Calculated properties

According to PET-MAD-S 1.6 (machine-learned potential), In3NPSb in P3m1, No. 156 has an elastic constant C44 of 21.95 GPa, a Poisson's ratio (Hill average) of 0.342, a longitudinal speed of sound in a polycrystal of 4.023 km/s, a transverse speed of sound in a polycrystal of 1.973 km/s and an elastic Debye temperature of 226.7 K. At the PBEsol+D3(BJ) level, Ga3InAs4 in Pmm2, No. 25 (remark: doubtful: it includes the strain energy of another functional's geometry) shows an energy of formation of -0.22 eV/atom. At the GGA-PBEsol level, SiTe2 in I-42d shows a volume of 32.4 Å³/atom. According to revPBE0, Mg2SiGeO6 in C2/m, No. 12 has a calculated band gap of 6.36 eV. According to PET-OMAD-S (machine-learned potential), InAg5 in P4/mmm, No. 123 has an elastic constant C11 of 90.33 GPa, an elastic constant C12 of 104.1 GPa, an elastic constant C13 of 91.00 GPa, an elastic constant C33 of 114.8 GPa and an elastic constant C44 of 39.65 GPa. Measurements on unstrained ZnAl2O4 (Fd-3m) find a volume of 9.44 Å³/atom (diffraction). At the PET-MAD-S 1.6 (machine-learned potential) level, zinc aluminate spinel in Fd-3m, No. 227 (-1% isotropic strain within the (001) plane) shows a volume of 9.3 Å³/atom. At the r²SCAN level, CTi2 in P-3m1, No. 164 shows a density of states within about 0.2 eV of the Fermi level of 0.708 states/eV per atom and a mean Fermi velocity of 2.705 10⁵ m/s. According to GGA-PBEsol, NbNa3Se4 in I-43m, No. 217 has a lattice constant a of 7.352 Å, a density of 3.992 g/cm³ and a mean distance to the nearest neighbour of 2.639 Å. At the r²SCAN+D3(BJ) level, VMgI4 in R-3m, No. 166 (remark: without LO-TO splitting) shows a top optical phonon of 284 cm-1. At the MACE-MPA-0 (machine-learned potential) level, Mg5Au in P4/mmm shows an elastic constant C44 of 30.37 GPa, a Poisson's ratio (Hill average) of 0.330, a longitudinal speed of sound in a polycrystal of 3.903 km/s, a transverse speed of sound in a polycrystal of 1.968 km/s and an elastic Debye temperature of 236.6 K. According to DFT-LDA, NaLi3O2 in Pn-3m (remark: doubtful: the cell and its end members may not have kept one structure) has an energy of mixing from Li2O and Na2O in the Fm-3m structure of 135.5 meV/atom. At the r²SCAN level, InRh2Mg in Fm-3m, No. 225 (constrained to the MgNi2In lattice) shows a density of states within about 0.2 eV of the Fermi level of 0.285 states/eV per atom, a mean Fermi velocity of 7.874 10⁵ m/s, a Drude plasma energy (mean over directions) of 5.946 eV and a resistivity times mean free path, ρλ (mean over directions) of 11.96 10⁻¹⁶ Ω m². At the MS-B86bl level, Pt3Ir6ZrHf2 in C2/m, No. 12 (-1.5% isotropic strain within the (001) plane) shows a volume of 14.9 Å³/atom. According to r²SCAN, MoV4C4 in I4/m, No. 87 has a density of states within about 0.2 eV of the Fermi level of 0.481 states/eV per atom. According to GGA-PBEsol, ZnCaOSe in P63mc, No. 186 (remark: without LO-TO splitting) has a top optical phonon of 590 cm-1. At the r²SCAN level, Li2HgI4 in I-42m (at 0.5 GPa) shows a static permittivity of 6.8. At the HSE06+D3 level, GaPSe4 in P-42c, No. 112 shows a calculated smallest direct gap of 2.827 eV. As measured, HfSi (Pnma) has a volume of 16.97 Å³/atom (diffraction). According to MS2, hafnium monosilicide in Fm-3m, No. 225 has a volume of 18.9 Å³/atom. At the HSE level, Ru4As6BiP in Cm, No. 8 shows a calculated band gap of 0.74 eV. According to GGA-PBEsol, LaSc3N4 in P4/mmm has an energy of formation of -1.71 eV/atom. At the DFT-LDA level, ZnCu2I2Cl2 in Cmm2, No. 35 shows a volume of 24.2 Å³/atom. According to DFT-LDA, post-perovskite PtCaO3 (remark: doubtful: it includes the strain energy of another functional's geometry) has an energy of formation of -1.97 eV/atom. According to HSE, bismuth indate in Cm, No. 8 has a density of 7.521 g/cm³, a mean distance to the nearest neighbour of 2.084 Å, a lattice constant a of 5.708 Å, a lattice constant b of 5.605 Å, a lattice constant c of 5.157 Å and a β of the conventional cell of 95.60 °. According to GGA-PBEsol, Ga2W in R-3m, No. 166 (remark: without LO-TO splitting) has a top optical phonon of 333 cm-1.